DFT results

EuGe2-type CaSi2 (space group P-3m1) by PBEsol (remark: without LO-TO splitting) -> highest optical phonon frequency at Γ 434 1/cm [experiment: CaSi2 (layered Zintl phase, R-3m): highest zone-centre phonon 415 cm⁻¹ (powder, Raman spectroscopy)]
NaKHgTe2 (space group P-4m2) by PET-OMAD-S (machine-learned potential) -> min. optical phonon freq. at Γ (imag. as negative) 22.68 1/cm
HfNbSe2Te2 (space group P3m1) by PBE+D3(BJ) -> E$_{form}$ -0.76 eV atom⁻¹
CuGaS$_2$ (space group #166), +3% biaxial strain in the (0001) plane by LDA -> average DOS within approximately ±0.2 eV of the Fermi level 0.372 states/eV per atom, average electron speed at the Fermi level 4.277 10⁵ m/s, E(ε) − E(0) 15.28 meV per atom, average in-plane stress (σ$_{xx}$ + σ$_{yy}$)/2 (tensile > 0) 5.175 GPa
In4GaP4As (space group Cm), -1% biaxial strain in the (001) plane by PBEsol -> conduction-band effective mass 0.04 mₑ
MnCoNi$_4$Al$_4$ (space group #99), +1% biaxial strain in the (001) plane by PBE -> ε$_{zz}$ (z normal to the (001) plane) -1.206 %
CoTi (space group #221), on the lattice of CoFe by WC -> theoretical energy gap 0.00 eV
Li2SnMoO6 (space group R-3), -1.5% biaxial strain in the (0001) plane by LDA -> min. optical phonon freq. at Γ (imag. as negative) 175.8 1/cm
Sc$_3$Al$_2$InN$_6$ (space group #157) by PET-OMat-S (machine-learned potential) -> bulk modulus K 146 GPa
Mg$_4$PbSi (space group #160) by MACE-MPA-0 (machine-learned potential) -> min. optical phonon freq. at Γ (imag. as negative) 59.73 1/cm
NiAs-type CrTe, spins ferromagnetic by LDA -> average DOS within approximately ±0.4 eV of the Fermi level 0.659 states/eV per atom, spin polarization near the Fermi level 42.16 %, maximum local spin moment 3.272 Bohr magnetons [experiment: CrTe (NiAs type, P63/mmc): ordered moment 2.45 μB (for Cr)]
HfSiO$_4$ (space group #115), at 5 GPa by PBEsol -> volume 9.6 A^3/atom [experiment: HfSiO4 (I41/amd) at ambient pressure: volume 10.73 Å³/atom (diffraction)]